We ran rVV10 on a 2D form of BaSeS (space group Cmcm, no. 63) (1 layer) and found that its ionisation energy is 4.89 eV. We ran r2SCAN+D3(BJ) on the (1 0 0) face of Cs2IrFCl5 (space group I4mm, no. 107) (10.7 Å film) and found that its ionisation energy is 6.15 eV. We ran HISS on Hf2MoSi2 (space group P4/mbm, no. 127) and found that its calculated E_g is 0.00 eV. We ran DFT (PBEsol) on Mg6Y2Zr (space group P6/mmm, no. 191) and found that its electronic density of states near the Fermi level (within about 0.2 eV) is 0.889 states/eV per atom, its Voigt–Reuss–Hill shear modulus is 27.89 GPa, its Young's modulus (Voigt–Reuss–Hill average) is 69.65 GPa, its elastic stiffness coefficient c11 is 101.2 GPa, its elastic stiffness coefficient c12 is 23.37 GPa and its elastic stiffness coefficient c13 is 23.00 GPa. We ran r2SCAN meta-GGA on Al substituting for Co in CoPt3 (space group Pm-3m) (1 in 8) (remark: doubtful: it includes the strain energy of another functional's geometry) and found that its substitutional energy is -2.21 eV. We ran MACE-MPA-0 (machine-learned potential) on the (0 1 0) face of FeCoSi (space group Pnma, no. 62) (7.4 Å film) and found that its surface energy per unit area is 2.36 J/m2. When Ga5P4Sb (space group I-4) is calculated with HSE12s+SOC, the calculated E_g is 1.89 eV. We ran DFT (PBEsol) on the (101) surface of ThCr2Si2-type BaRu2As2 (space group I4/mmm) (11.8 Å film) and found that its surface energy per unit area is 1.43 J/m2. When a neutral P_Al center (next to 1 As and 3 P) in Ga3Al3P5As (space group P2, no. 3) (24-atom cell) is calculated with r2SCAN meta-GGA, the mean outward displacement of first-shell atoms from the defect site is 0.024 Å and the maximum host-atom displacement is 0.084 Å. When a neutral Ga vacancy (site 3 of 6) in Ga8N7P (space group Cm) (32-atom cell) is calculated with r2SCAN+D3(BJ) (remark: doubtful), the net spin magnetisation per cell is 0.000 Bohr magnetons and the largest atomic spin magnetic moment is 0.000 Bohr magnetons. We ran vdW-DF3-opt1 on the (1 1 0) face of Nb3Ag2 (space group I4/mmm, no. 139) (9.5 Å film) and found that its electron work function is 4.67 eV. We ran HISS on a W_Mo center in TiNbMo (space group P3m1, no. 156) (1 in 9) and found that its electronic density of states near the Fermi level (within about 0.4 eV) is 0.742 states/eV per atom. We ran r2SCAN+rVV10 on a 2D form of 1T'-WTe2 (space group P21/m, no. 11) (4 layers) and found that its electron work function is 4.66 eV. Measurements on WTe2 (Pmn21) find a work function of 4.9 eV ((001) face, laser ARPES). When an Au_Pd center (site 1 of 4) in Pt3Pd7 (space group P-1, no. 2) (1 in 21) is calculated with DFT (PBEsol), the electronic density of states near the Fermi level (within about 0.4 eV) is 1.596 states/eV per atom. When Ba2Ti2PN3 (space group Imma, no. 74) is calculated with HSE06 hybrid DFT (remark: doubtful: it includes the strain energy of another functional's geometry), the formation energy referenced to the P4/nmm phases of BaTiN2 and BaTiP2 is 106.5 meV per atom. We ran PBEsol+DMFT on a thin (001)-oriented layer of CrIr2 (about 8 Å thick ({0001} on the underlying hexagonal axes), with Co for the outermost Ir) and found that its largest persistent d-electron local moment in the paramagnet is 3.656 Bohr magnetons and its largest unscreened (instantaneous) d-shell local moment is 3.892 Bohr magnetons. We ran GW (G0W0 from r2SCAN) on a 2D form of RhTeBr (space group P3m1, no. 156) (2 layers) and found that its calculated lowest direct bandgap is 1.861 eV. We ran HISS on the (11-20) face of Sn2GeSe3 (space group P3m1, no. 156) (6.2 Å film) and found that its calculated E_g is 1.05 eV. We ran HSE06 hybrid DFT on the (0 0 1) face of TaRu2 (space group I41/amd, no. 141) (6.0 Å film) and found that its calculated E_g is 0.00 eV. We ran DFT (PBEsol) on the (0 0 1) face of PdNi2B (space group Cmcm, no. 63) (10.0 Å film) and found that its electronic density of states near the Fermi level (within about 0.2 eV) is 0.666 states/eV per atom. We ran HSE06 hybrid DFT on Fe substituting for P in Mg2PN3 (space group Cmc21) (1 in 6) (remark: doubtful: the run may have ended in a false, metastable or unconverged electronic or spin state) and found that its substitutional energy is 5.03 eV. We ran DD-r2SCANH on Zn3S2Te (space group Imm2, no. 44) and found that its calculated width of the largest electronic gap close to E_F is 2.612 eV and its calculated occupied-unoccupied gap is 2.612 eV. We ran HSE06 hybrid DFT on an I_Te center (site 2 of 2) in a sheet of Mo5S7SeTe2 (25% I) (remark: doubtful) and found that its electron work function is 4.40 eV. When the (10-10) face of SrNiCu2Ga4 (space group R-3m, no. 166) (4.7 Å film) is calculated with r2SCAN meta-GGA (remark: doubtful), the electronic density of states near the Fermi level (within about 0.2 eV) is 0.368 states/eV per atom.